We ran r2SCAN on Sb substituting for S in Hg2ZnSTe2 (I-4m2) (1 in 5) (remark: doubtful) and found that its net spin moment of the cell is 0.250 μB and its largest spin moment on one atom is 0.047 μB.
When kyanite (Al2SiO5) is calculated with LAK (remark: doubtful: it includes the strain energy of another functional's geometry), the energy of formation is -3.24 eV/atom. In the lab, it shows a formation enthalpy of -2594.3 kJ/mol (kyanite, 298 K).
We ran DD-r²SCANH on ringwoodite (dimagnesium silicate) and found that its calculated band gap is 9.05 eV. As measured, Mg2SiO4 (forsterite, Pnma) has a band gap of 8.7 eV (300 K, normal-incidence specular reflectance).
When Au1 In2 Pd8 (C2/m) is calculated with PET-MAD-S 1.6 (machine-learned potential), the volume is 16.0 Å³/atom.
When Hf3 Ir12 Sc1 (P4/mmm) is calculated with HISS, the density of states within about 0.4 eV of the Fermi level is 0.520 states/eV per atom.
We ran AM05 on the (110) surface plane of barium chromate(VI) (BaCrO4) (I41/amd) (11.1 Å thick film) and found that its electron affinity is 3.92 eV.
When the (100) surface plane of Ge1 Pt1 Si2 Zr2 (Pmn21) (8.1 Å thick film) is calculated with HSEsol, the density of states within about 0.2 eV of the Fermi level is 0.331 states/eV per atom.
We ran r2SCAN on the (11-20) surface plane of Al1 N1 Nb1 Ti1 (P-6m2) (4.5 Å thick film) and found that its work function is 3.64 eV.
When the (11-20) surface plane of Br6 Cs1 Pb1 Tl1 (P312) (7.5 Å thick film) is calculated with r2SCAN, the calculated smallest direct gap is 2.232 eV.
When YNi2GeP (I4mm) is calculated with PBEsol+DMFT, the largest lasting moment of a d shell in the paramagnet is 0.036 μB and the largest instantaneous moment of a d shell is 0.972 μB.
We ran HSE03 on the (010) surface plane of Au1 Ba2 Cu1 (Amm2) (6.8 Å thick film) and found that its work function is 2.89 eV.
When the (0001) surface plane of Co3 Mn1 (R-3m) (3.9 Å thick film) is calculated with r2SCAN (remark: doubtful: it includes the strain energy of another functional's geometry), the surface energy is 1.67 J/m2.
When Ir1 Re3 Ta4 (Pmmm) is calculated with WC, the density of states within about 0.4 eV of the Fermi level is 0.631 states/eV per atom.
When In2BiTe (Cmcm) is calculated with r2SCAN, the lattice constant a is 4.674 Å, the lattice constant b is 18.29 Å, the lattice constant c is 6.221 Å, the density is 7.071 g/cm³, the mean distance to the nearest neighbour is 2.976 Å and the shortest distance between two atoms is 2.913 Å.
When the (010) surface plane of Ag1 S3 Sc1 Sn1 (Cmcm) (6.8 Å thick film) is calculated with HISS, the calculated band gap is 2.75 eV.
When W at the Ta position in Co1 Ta2 (I4/mcm) (site fraction 1/16) is calculated with PET-OMAD-S (machine-learned potential), the substitution energy is 0.37 eV.
When KLiAg2I4 (I222) is calculated with PBE0, the onset of strong absorption (10 per μm) is 4.593 eV, the reflectance at 589 nm is 10.68 %, the refractive index at 589 nm is 1.971, the extinction coefficient at 589 nm is 0.000, the refractive index at 193 nm is 2.252 and the extinction coefficient at 193 nm is 0.645.
When Rh at the Si position in zinc orthosilicate-II (site fraction 1/6) is calculated with r²SCAN-L, the net spin moment of the cell is 1 μB and the largest spin moment on one atom is 0.538 μB.
We ran r2SCAN on La1 P5 Y4 (Immm) and found that its density of states within about 0.2 eV of the Fermi level is 0.065 states/eV per atom.
When TiSe2 (Fd-3m) is calculated with PBEsol+DMFT, the largest lasting moment of a d shell in the paramagnet is 0.000 μB and the largest instantaneous moment of a d shell is 1.456 μB.
When As1 H1 K1 (P1) is calculated with PBEsol, the lattice constant a is 4.922 Å, the lattice constant b is 5.802 Å, the lattice constant c is 6.287 Å, the density is 2.471 g/cm³, the mean distance to the nearest neighbour is 1.940 Å and the mean distance from As to its nearest neighbour is 1.572 Å.
We ran r2SCAN on the (010) surface of WCo5Pt6 (Cmmm) (17.0 Å film) and found that its mean distance to the nearest neighbour is 2.647 Å, its distance between the film's outermost nuclei is 15.27 Å and its shortest distance between two atoms is 2.621 Å.
When TiRuO3 (P21/m) is calculated with SOGGA (remark: doubtful), the mean electronic relative permittivity is 9.276 and the long-wavelength refractive index (mean over directions) is 3.046.
When the (010) surface plane of S6 Sc5 Y1 (C2/m) (16.5 Å thick film) is calculated with HSE06, the work function is 2.93 eV.
When a (100)-cut slab of Cr1 Ta4 (around 7 Å thick, {210} surface in the parent cubic setting, substitutional V on the outermost Ta sites) is calculated with r2SCAN, the density of states within about 0.2 eV of the Fermi level is 1.045 states/eV per atom and the spin polarisation near the Fermi level is -9.52 %.
When Al1 In1 Si2 Sr3 (Imm2) is calculated with r2SCAN, the energy of formation is -0.50 eV/atom.
When a neutral Ta antisite on the W site (6-fold site) in As6 Mo1 Ta1 W2 (Cm) (30-site supercell, all Δμ = 0 relative to the elemental phases) is calculated with r2SCAN, the defect formation energy is -0.64 eV.
When In4 Ir1 Rh2 (R-3m) is calculated with optB88-vdW, the density of states within about 0.2 eV of the Fermi level is 0.514 states/eV per atom.
When a neutral H interstitial in YPt9Ga2 (P4/mmm) (24-atom cell) is calculated with vdW-DF2, the density of states within about 0.4 eV of the Fermi level is 0.511 states/eV per atom.
We ran r²SCAN+SOC on Zr at the Ti position (13-fold site) in In3 O2 Ti9 (P-3m1) (site fraction 1/18) and found that its density of states within about 0.4 eV of the Fermi level is 0.935 states/eV per atom.
When WPt2 (C2/m) is calculated with LAK, the density of states within about 0.4 eV of the Fermi level is 0.478 states/eV per atom.
When the (10-10) surface of Mg2Ge (P-62m) (12.3 Å film) is calculated with HSE12, the calculated band gap is 0.00 eV. Measurements on bulk Mg2Ge (Fm-3m) find a band gap of 0.54 eV (polycrystal).